Calculated properties

γ′-Ni3Al (space group Pm-3m), (111) surface; RPBE; adsorption energy of O by RPBE: -0.056 eV
6H-barium titanate; r²SCAN+rVV10; volume: 13.1 Å³ per atom; vs expt.: volume 13.21 Å³/atom (296 K, diffraction)
Pd₄LaSb₂ (space group P4₂/mnm), neutral V_Sb, Sb-rich; r2SCAN meta-GGA; formation energy: 2.10 eV
Cr₇Mn₁₆CdO₃₂ (space group P1); HSE06 hybrid DFT (remark: the magnetic order is undecided); largest atomic moment: 4.07 μB; magnetisation: 0.08 T; lead of parallel spins over the best other order: -38 meV per magnetic atom
Zn₃AgSc₄ (space group P4/mmm); r2SCAN meta-GGA; formation energy: -0.37 eV per atom
In3AsS3 (space group Cm); r2SCAN meta-GGA; formation energy: -0.64 eV per atom
BeZnSi₂N₄ (space group I-4); r2SCAN meta-GGA; density: 4.18 g/cm³; energy above competing phases: 51 meV/atom; cohesive energy: 5.35 eV/atom
MoW (space group Fd-3m); MS2; volume: 15.5 Å³ per atom